Computed values

compound & symmetry & case & functional & remark & result & experimental value \\
\hline
Zr3Fe & P4/mmm & Zn substituting for Fe, 1 in 8 & HSE06 & - & density of states within about 0.4 eV of the Fermi level 0.778 states/eV per atom; spin polarisation near the Fermi level -4.83 %; largest spin moment on one atom 2.055 μB & - \\
B2 KF & - & (1 1 0) surface, 13.5 Å thick & PBEsol & - & calculated smallest direct gap 4.797 eV & bulk KF (Fm-3m): band gap = 10.8 eV \\
Cd1 Cu1 Ti4 & Cmmm & - & optB88-vdW & - & density of states within about 0.4 eV of the Fermi level 0.989 states/eV per atom & - \\
NiFeHfSi$_2$ & #119 & (1 0 0) surface, 3.7 Å thick & r2SCAN & doubtful & density of states within about 0.2 eV of the Fermi level 0.528 states/eV per atom & - \\
Ru$_2$Sc$_3$Mg & #123 & (1 1 0) surface, 4.5 Å thick & HSE06 & doubtful & density of states within about 0.2 eV of the Fermi level 0.642 states/eV per atom & - \\
Ba$_2$GeNAs & #11 & (0 1 0) surface, 6.3 Å thick & PBEsol & - & electron affinity 2.56 eV & - \\
TiMo3S2Te6 & P3m1 & - & r²SCAN+rVV10 & - & density of states within about 0.4 eV of the Fermi level 0.259 states/eV per atom & - \\
PdFeLa$_2$O$_6$ & #148 & nickel dopant on a palladium site (NiPd), 1-in-4 replacement & HSE06 & not the ground state & density of states within about 0.4 eV of the Fermi level 0.071 states/eV per atom; spin polarisation near the Fermi level -99.96 %; net spin moment of the cell 20 μB; largest spin moment on one atom 4.055 μB & - \\
Ni$_2$H & #164 & (10$\bar{1}$0) surface, 10.9 Å thick & HSE12s & doubtful: it includes the strain energy of another functional's geometry & surface energy -1.93 J/m2 & - \\
Ba$_2$F$_2$BrI & #99 & - & DD-r²SCANH & - & calculated widest gap near the Fermi level 6.863 eV; calculated gap between filled and empty levels 6.863 eV & - \\
LaCr2Ge2C & P4/mmm & - & r2SCAN & doubtful & net magnetic moment 0.53 μB/atom & - \\
In3P2Sb & Cmc21 & - & r2SCAN & - & formation energy -0.29 eV/atom & - \\